With r2SCAN, we obtain for InB2N2P (space group No. 156) an average volume per atom of 11.1 Å3/atom.
With vdW-DF-C09, we obtain for D022 tantalum trialuminide (+1% uniaxial strain along [001]) an average volume per atom of 15.9 Å3/atom. In the lab, unstrained TaAl3 (I4/mmm) shows a volume of 15.75 Å³/atom (293 K, diffraction).
With LDA, we obtain for InScN2 (space group No. 156) an average volume per atom of 14.5 Å3/atom.
Calculations on cubic perovskite potassium trifluoronickelate (space group No. 221) with PBE yield an average volume per atom of 13.3 Å3/atom.
With PBEsol, we obtain for In2Al3As4Sb (space group R3m) (+1.6% uniaxial strain along [11-20]) an average volume per atom of 26.4 Å3/atom.
With PBEsol, we obtain for L10 PtPd (space group No. 123) (-1% biaxial strain in the (001) plane) an average volume per atom of 14.7 Å3/atom.
With TPSS, we obtain for hexagonal gallium monophosphide an average volume per atom of 20.6 Å3/atom. Experiment gives GaP (F-43m) a volume of 20.24 Å³/atom (diffraction).
Calculations on Co3Cu2 (space group No. 12) (+0.8% biaxial strain in the (100) plane) with MEAM (force field) yield an average volume per atom of 11.7 Å3/atom.
Calculations on alpha-quartz silicon(IV) oxide with BKS (force field) yield an average volume per atom of 12.7 Å3/atom. As measured, it has a volume of 12.55 Å³/atom (diffraction).
With PBEsol, we obtain for TiCoCu2 (space group No. 99) (at 3 GPa) an average volume per atom of 11.9 Å3/atom.
With PET-OMAD-S (machine-learned potential), we obtain for Mo3InTe3 (space group No. 176) (+1% uniaxial strain along [11-20]) an average volume per atom of 24.8 Å3/atom.
Calculations on BiCuSeO (space group P4/nmm) (-3% biaxial strain in the (110) plane) with PET-OMat-S (machine-learned potential) yield an average volume per atom of 17.1 Å3/atom.
Calculations on Pb2CaI6 (space group No. 156) (-0.75% biaxial strain in the (0001) plane) with LDA yield an average volume per atom of 38.4 Å3/atom.
With PBEsol, we obtain for WN (space group P63/mmc) (-1.5% biaxial strain in the (0001) plane) an average volume per atom of 9.8 Å3/atom. In the lab, unstrained WN (P-6m2) shows a volume of 10.23 Å³/atom (diffraction).
With PBE, we obtain for Ga4PN3 (space group P-43m) (at 5 GPa) an average volume per atom of 13.4 Å3/atom.
Calculations on HfZrS4 (space group No. 123) with PET-MAD-S 1.6 (machine-learned potential) yield an average volume per atom of 20.1 Å3/atom.